GdCd4O(BO3)3 (Cm): theory against experiment

Volume. Calculations give 12.09 Å³/atom with HSE06 hybrid DFT, 12.82 Å³/atom with revPBE, 11.48 Å³/atom with DFT-LDA, 11.97 Å³/atom with vdW-DF-cx, 11.89 Å³/atom with GGA-PBEsol, 12.45 Å³/atom with GGA-PBE, 12.61 Å³/atom with BEEF-vdW, 12.98 Å³/atom with RPBE, 12.08 Å³/atom with PBE0, 12.44 Å³/atom with rVV10, 12.03 Å³/atom with r2SCAN meta-GGA, 11.99 Å³/atom with AM05, 11.86 Å³/atom with r²SCAN0 and 11.89 Å³/atom with r²SCAN+rVV10. Measurements give 12.04 Å³/atom (293 K, diffraction).